{"compound": "Ba3FeBi2O9", "space_group": "P-3m1", "system": "+2.25% shear strain between [11-20] and [1-100]", "method": "PET-OMat-S (machine-learned potential)", "remark": "without LO-TO splitting", "highest zone-center phonon [cm-1]": 605}
{"compound": "InGeSb", "space_group": "R-3m", "method": "DFT (LDA)", "volume [Å³/atom]": 30}
{"compound": "CaCoS2O8", "space_group": "C2/m", "method": "AM05", "magnetic moment [μB/atom]": 0.2}
{"compound": "Sr4PtAu", "space_group": "P4/mmm", "method": "DFT-PBEsol", "formation energy [eV/atom]": -0.5}
{"compound": "Sc2InAl2N5", "space_group": "R-3m", "system": "-3.6% biaxial strain in the (0001) plane, other dimensions held", "method": "DFT-HSE06", "calculated band gap [eV]": 1.7}
{"compound": "RbBeCl3", "space_group": "Cmc2_1", "method": "DFT-PBEsol", "static dielectric constant": 6}
{"compound": "Zr2MoWGe4Si4", "space_group": "C222", "method": "vdW-DF", "density of states within about 0.4 eV of the Fermi level [states/eV per atom]": 0.250}
{"compound": "SiC2N4", "space_group": "Pn-3m", "system": "at 2 GPa", "method": "DFT-HSE06", "volume [Å³/atom]": 21}
{"compound": "Ru2Ti3Al", "space_group": "Amm2", "method": "DFT-r2SCAN", "volume [Å³/atom]": 15}
{"compound": "Zr2SSe3", "space_group": "P1", "method": "r²SCAN+D3(BJ)", "lattice constant a [Å]": 3.756, "lattice constant b [Å]": 6.504, "lattice constant c [Å]": 7.175, "density [g/cm³]": 5.018, "mean distance to the nearest neighbour [Å]": 2.623, "mean distance from Se to its 3 nearest neighbours [Å]": 2.689}
{"compound": "MgNi2B2", "space_group": "I4/mmm", "method": "DFT (LDA)", "volume [Å³/atom]": 9}
{"compound": "wurtzite CdS", "space_group": "P63mc", "system": "+1.5% uniaxial strain along [1-100], other dimensions held", "method": "SCAN0", "calculated smallest direct gap [eV]": 2.962, "experiment": "unstrained CdS (greenockite, P63mc): band gap 2.4 eV"}
{"compound": "KBiNb2O6", "space_group": "P4mm", "method": "DFT-r2SCAN", "formation energy [eV/atom]": -2.3}
{"compound": "InGaS2", "space_group": "R3m", "method": "HSE06+D3(BJ)", "remark": "without LO-TO splitting", "highest zone-center phonon [cm-1]": 350}
{"compound": "CsTl2TaO4", "space_group": "Cm", "method": "DFT-r2SCAN", "calculated band gap [eV]": 3.6}
{"compound": "Ru2Si", "space_group": "P-62m", "method": "DFT-r2SCAN", "formation energy [eV/atom]": -0.3}
{"compound": "In5N3Sb2", "space_group": "R-3m", "system": "on the lattice of In5N3As2", "method": "PET-OMat-S (machine-learned potential)", "lowest optical phonon at the zone centre (negative if imaginary) [cm⁻¹]": 51.73}
{"compound": "LiCaN", "space_group": "P4_2/mmc", "method": "DFT (LDA)", "calculated band gap [eV]": 1.3}
{"compound": "BeInAlSe4", "space_group": "I-4", "method": "DFT-r2SCAN", "hole mass (harmonic mean over directions) [m_e]": 0.450}
{"compound": "Pd3Zn", "space_group": "Pmmm", "system": "on the lattice of Rh3Zn", "method": "DFT-r2SCAN", "mean Fermi velocity [10⁵ m/s]": 3.971, "Drude plasma energy (mean over directions) [eV]": 5.927, "resistivity times mean free path, ρλ (mean over directions) [10⁻¹⁶ Ω m²]": 8.888}
{"compound": "Ir2In3", "space_group": "P-3m1", "method": "DFT-PBEsol", "bulk modulus [GPa]": 151}
{"compound": "GdSiO", "space_group": "C2/m", "system": "+1% uniaxial strain along [11-20]", "method": "MACE-MPA-0 (machine-learned potential)", "volume [Å³/atom]": 18}
{"compound": "Sc2S3", "space_group": "R-3c", "system": "+1.6% biaxial strain in the (11-20) plane, other dimensions held", "method": "DFT-r2SCAN", "calculated smallest direct gap [eV]": 2.088, "experiment": "unstrained Sc2S3 (Fddd): band gap 2.53 eV (powder, diffuse reflection spectroscopy)"}
{"compound": "ZrNiCuAl", "space_group": "F-43m", "method": "MS-PBEl", "volume [Å³/atom]": 15}